Computed values

At the r²SCAN level, PbTiTeO6 [P312] shows a lowest optical phonon at the zone centre (negative if imaginary) of 60.80 cm⁻¹, a mean electronic relative permittivity of 4.677 and a long-wavelength refractive index (mean over directions) of 2.163.
According to GGA-PBEsol, ordered In0.5Ga0.25Al0.25Se [C2] ((001) in-plane biaxial strain of +1.5%) has a lowest optical phonon at the zone centre (negative if imaginary) of 28.81 cm⁻¹, a mean electronic relative permittivity of 10.60 and a long-wavelength refractive index (mean over directions) of 3.255.
At the optB88-vdW level, TiMo2Ru [Immm] shows a formation energy of -0.23 eV/atom.
According to HSE, Ga3NPSb [P3m1] (+2.25% [0001]/[11-20] shear strain) has a density of states within about 0.2 eV of the Fermi level of 0.079 states/eV per atom, an energy relative to the unstrained cell of 1.160 meV/atom and a shear stress of 0.835 GPa.
Measurements on unstrained GeO2 (P42/mnm) find a static permittivity of 14.5 (single crystal, in the basal plane, infrared reflectance). According to GGA-PBEsol, germanium dioxide (GeO2) [P2_1/c] (constrained to the TiO2 lattice) (remark: doubtful) has a static dielectric constant of 44.8.
At the GGA-PBEsol level, LaYPd2 [P4/mmm] shows a bulk modulus of 87 GPa.
According to GGA-PBEsol, CsK2Au3Br6 [C2/m] has an electron effective mass of 0.57 m_e.
At the evGW@r2SCAN level, RbMgAgTe2 [I-4m2] shows a calculated band gap of 2.96 eV.